Calculated properties

1. intermetallic Pd₅Pt₅Ru₂ [Pmmm], 1/1 SL: revTPSS density of electronic states g(E) within roughly 0.4 eV on either side of the Fermi level 1.492 states/eV per atom
2. cobalt digermanide (CoGe₂) [I4/mcm]: RPA@r²SCAN ΔH_f -0.03 eV atom⁻¹
3. Hf2Ir3 [I4/mmm]: TM (remark: doubtful: it includes the strain energy of another functional's geometry) ΔH_f -0.65 eV atom⁻¹
4. ordered Rb₀.₅K₀.₅O [C2/m], 2/2 SL: PBE0 median optical transition energy 13.15 eV
5. intermetallic MnIr₂Co [P4/mmm]: SevenNet-0 (machine-learned potential) G_VRH 70.31 GPa, E_Hill 191.5 GPa, elastic stiffness c11 270.6 GPa, elastic stiffness c12 194.7 GPa, elastic stiffness c13 214.5 GPa, elastic stiffness c33 305.5 GPa
6. tantalum manganese phosphide (Ta₄MnP) [P4/mcc]: MACE-MPA-0 (machine-learned potential) G_VRH 93.47 GPa, E_Hill 252.2 GPa, elastic stiffness c11 404.6 GPa, elastic stiffness c12 201.4 GPa, elastic stiffness c13 226.8 GPa, elastic stiffness c33 389.3 GPa
7. zirconium silicate (ZrSiO₄) [I4₁/amd]: GGA-PBEsol V/N 10.9 Å^3/atom [observed: volume = 10.88 Å³/atom (diffraction)]
8. SnCdPb₂Se₂S₂ [Pm], 1/1 SL: MS2 (remark: doubtful: it includes the strain energy of another functional's geometry) ΔH_f -0.48 eV atom⁻¹
9. magnesium zinc mercury arsenide (Mg₄ZnHgAs₄) [P3m1], 1/1 SL: r²SCAN+D3(BJ) absorption edge at α = 10 μm⁻¹ 1.779 eV, optical reflectance for 589 nm light 41.51 %, 589 nm refractive index 4.331, extinction coefficient k at 589 nm 1.094, 193 nm refractive index 1.176, extinction coefficient k at 193 nm 2.583
10. Bi₂InAuCuAg [Pmm2], 1/1 SL: r²SCAN average distance from Cu to its 8 nearest neighbors 2.800 Å
11. intermetallic MgCd₂Al [Cmcm]: PET-OMAD-S (machine-learned potential) bulk modulus K 55 GPa
12. V2Ru2CoNiPt2 [Pmmm], 1 + 1 superlattice: r²SCAN average distance from Co to its 12 nearest neighbors 2.629 Å
13. CdO [Fm-3m]: r²SCAN+D4 absorption edge at α = 10 μm⁻¹ 2.302 eV, optical reflectance for 589 nm light 19.88 %, 589 nm refractive index 2.538, extinction coefficient k at 589 nm 0.391, 193 nm refractive index 1.971, extinction coefficient k at 193 nm 0.695 [observed: refractive index = 2.37 (at 589 nm)]
14. intermetallic LaFeAl₃ [Pm-3m]: AM05 density of electronic states g(E) within roughly 0.4 eV on either side of the Fermi level 0.377 states/eV per atom
15. NaCuMnTeSe [P3m1], 2 + 2 superlattice: HSE calculated band gap E_g 0.95 eV
16. indium gallium aluminum antimonide (InGaAl₂Sb₄) [P222]: r²SCAN+D3(BJ) density of electronic states g(E) within roughly 0.4 eV on either side of the Fermi level 0.352 states/eV per atom